- orthorhombic LiMgGa10O16 in C222_1, wavelength: 633, thickness: 10: r2SCAN, from the optical spectrum Drude plasma energy ħω_p 2.61 eV
- tetragonal Na7Ca2Pd in P4/mmm: r2SCAN, from the optical spectrum Drude plasma energy ħω_p 4.58 eV
- tetragonal LiHf3N4 in I4/mmm: r2SCAN, from the optical spectrum Drude plasma energy ħω_p 4.99 eV
- triclinic Nb2ON2F in P-1: r2SCAN, from the optical spectrum Drude plasma energy ħω_p 2.41 eV
- hexagonal Ho5Si3C in P6_3/mcm: r2SCAN, from the optical spectrum Drude plasma energy ħω_p 2.03 eV
- cubic AlZr6N8 in Fm-3m: r2SCAN, from the optical spectrum Drude plasma energy ħω_p 5.46 eV
- orthorhombic Ca3Pd in Pnma: r2SCAN, from the optical spectrum Drude plasma energy ħω_p 2.72 eV
- orthorhombic Pd2PtAl6 in Immm: r2SCAN, from the optical spectrum Drude plasma energy ħω_p 7.40 eV
- Ca2Y6SbSe7 in Fm-3m: r2SCAN, from the optical spectrum Drude plasma energy ħω_p 3.34 eV
- rhombohedral Ca3Sc4O8 in R-3m: r2SCAN, from the optical spectrum Drude plasma energy ħω_p 3.60 eV
- cubic Ca4MgNi3H12 in Im-3m: r2SCAN, from the optical spectrum Drude plasma energy ħω_p 3.57 eV
- rhombohedral AuCdIn in R-3m: r2SCAN, from the optical spectrum Drude plasma energy ħω_p 7.66 eV
- cubic Na3Mo4O12 in Im-3: r2SCAN, from the optical spectrum Drude plasma energy ħω_p 4.84 eV
- Ta2Zn3Al14Ge in R-3m: r2SCAN, from the optical spectrum Drude plasma energy ħω_p 4.47 eV
- monoclinic Sr4Ta3VO12 in C2/m: r2SCAN, from the optical spectrum Drude plasma energy ħω_p 1.89 eV
- orthorhombic YGe2 in Cmcm: r2SCAN, from the optical spectrum Drude plasma energy ħω_p 5.34 eV
- hexagonal Ca3Y2As3 in P6_3/mcm: r2SCAN, from the optical spectrum Drude plasma energy ħω_p 1.99 eV
- Cu2SCl in P-4m2: r2SCAN, from the optical spectrum Drude plasma energy ħω_p 3.15 eV
- trigonal Sr3FeVReO9 in P-3m1: r2SCAN, from the optical spectrum Drude plasma energy ħω_p 2.38 eV
- cubic ScNi4In in F-43m: r2SCAN, from the optical spectrum Drude plasma energy ħω_p 3.51 eV
- hexagonal NbSe2 in P6_3/mmc: r2SCAN, from the optical spectrum Drude plasma energy ħω_p 3.20 eV; vs expt.: plasma energy = 2.71 eV (in the basal plane, conductivity sum rule to 8)
- orthorhombic MnB4 in Pnnm: r2SCAN, from the optical spectrum Drude plasma energy ħω_p 2.49 eV
- tetragonal LaPt2O4 in I4_1/a: r2SCAN, from the optical spectrum Drude plasma energy ħω_p 2.79 eV
- hexagonal Na2PtIn in P6_3/mmc: r2SCAN, from the optical spectrum Drude plasma energy ħω_p 5.82 eV